Task: estimate the BEEF-vdW result for Ba2BiTaO6 (space group C2/m) (-1% uniaxial strain along [001]).
Answer: total energy per atom referenced to zero strain 0.852 meV atom⁻¹ and uniaxial tensile stress (negative in compression) -1.568 GPa

Q: What does r2SCAN give for GaBP2 (space group R3m, no. 160) ((0001)-plane biaxial strain: +1%)?
A: The unit-cell parameter a is 3.563 angstrom, the lattice parameter c is 17.55 angstrom, the ρ is 3.678 g/cm^3, the average nearest-neighbor distance is 2.082 angstrom, the d_min(B–first shell) is 1.961 angstrom and the longest B–neighbour distance in the first coordination sphere is 2.146 angstrom.

Task: estimate the PBEsol result for CrB-type YGe (space group Cmcm, no. 63).
Answer: mean atomic volume 22.0 Å3/atom

Task: estimate the HSE06 result for ordered Hg0.2Zn0.8Te0.6S0.4 (space group P1, no. 1).
Answer: calculated energy gap 1.88 eV

Q: What does PET-OMat-S+D3(BJ) (machine-learned potential) give for half-Heusler NbRuSb (space group F-43m, no. 216)?
A: The mean atomic volume is 19.2 Å3/atom.

Q: What does LDA give for LiRuBi2O6 (space group R3) (remark: not the ground state; doubtful)?
A: The E_form is -1.59 eV per atom.

Task: estimate the PET-MAD-S 1.6 (machine-learned potential) result for Sc5Au (space group C2/m, no. 12).
Answer: mean atomic volume 23.2 Å3/atom

Q: What does r2SCAN give for ordered Sn0.25Ge0.125Si0.625 (space group P3m1, no. 156) ((0001)-plane biaxial strain: +1.6%)?
A: The min. optical phonon freq. at Γ (imag. as negative) is 50.04 cm⁻¹.

Q: What does r2SCAN+SOC give for Mo5WH6 (space group P-62m, no. 189)?
A: The DOS within ~0.4 eV of E_F is 0.430 states/eV per atom and the mixing energy relative to WH and MoH in the P63/mmc structure is 0.526 meV atom⁻¹.

Task: estimate the DD-r2SCANH result for K3ClBr2 (space group P-3m1, no. 164).
Answer: calculated energy gap 7.80 eV

Q: What does r2SCAN give for LiBa2AgAs2 (space group P-6m2, no. 187)?
A: The E_form is -1.07 eV per atom.

Q: What does PBEsol give for Cd2Zn5S4Se3 (space group R3m, no. 160) (remark: doubtful)?
A: The ⟨ε_∞⟩ is 6.831, the average lattice thermal conductivity at 300 K is 4.658 W/mK, the lattice thermal conductivity κ_⊥ (normal to c) at 300 K is 5.393 W/mK, the lattice thermal conductivity in the c direction at 300 K is 3.188 W/mK, the isotopically pure lattice thermal conductivity κ_pure at 300 K, averaged over x, y and z is 4.788 W/mK and the orientationally averaged refractive index in the long-wavelength limit is 2.614.

Q: What does LDA give for Cs2RbAlF6 (space group Fm-3m, no. 225) (remark: doubtful: it includes the strain energy of another functional's geometry)?
A: The E_form is -3.42 eV per atom.

Task: estimate the SevenNet-0 (machine-learned potential) result for Ba2IrO3 (space group Immm, no. 71).
Answer: Voigt–Reuss–Hill shear modulus 32.57 GPa, Hill Young's modulus E_H 84.71 GPa, Poisson's ratio (Hill) 0.301, aggregate compressional wave velocity V_P 3.821 km s⁻¹, polycrystalline shear wave velocity 2.040 km s⁻¹ and θ_D from elastic constants 257.9 K

Task: estimate the r2SCAN result for Sr3MgIn2 (space group P4/mmm, no. 123).
Answer: unit-cell parameter a 4.069 angstrom, lattice parameter c 12.52 angstrom, ρ 4.140 g/cm^3 and average nearest-neighbor distance 3.519 angstrom

Task: estimate the HSEsol result for CrB-type niobium monoboride.
Answer: mean atomic volume 11.1 Å3/atom
When it is measured, the volume is 11.39 Å³/atom (diffraction).

Task: estimate the HISS result for C15 TaV2 (-3% [110] uniaxial strain).
Answer: calculated energy gap 0.00 eV
Experimentally, unstrained TaV2 (C-15, Fd-3m) has a band gap of 0 eV (a metal, no gap).

Q: What does HSE06 give for SrNa2SiSSe3 (space group Cm, no. 8)?
A: The calculated direct gap E_g,dir is 3.314 eV and the harmonic average of the effective mass of holes over crystal directions is 0.815 m_0.

Task: estimate the DD-RSH-CAM result for ordered In0.25Al0.75Sb0.5P0.5 (space group P3m1, no. 156) (uniaxially strained by +1.5% along [1-100], zero transverse strain).
Answer: calculated energy gap 0.68 eV

Task: estimate the PET-OMat-S (machine-learned potential) result for BaSrGaGe (space group Amm2).
Answer: Voigt–Reuss–Hill shear modulus 17.81 GPa, Hill Young's modulus E_H 43.58 GPa, Poisson's ratio (Hill) 0.224, aggregate compressional wave velocity V_P 3.297 km s⁻¹, polycrystalline shear wave velocity 1.967 km s⁻¹ and θ_D from elastic constants 201.8 K

Q: What does r2SCAN+SOC give for MgCu2Sn2 (space group C2/m)?
A: The DOS within ~0.2 eV of E_F is 0.278 states/eV per atom.

Q: What does SevenNet-l3i5 (machine-learned potential) give for ordered Ba0.5Sr1.5Au2Sn (space group C2, no. 5)?
A: The mean atomic volume is 29.5 Å3/atom.

Task: estimate the WC result for Cu3Si2 (space group R-3m, no. 166).
Answer: E_form 0.03 eV per atom

Task: estimate the HISS result for TiMnPt2 (space group I4/mmm).
Answer: calculated energy gap 0.00 eV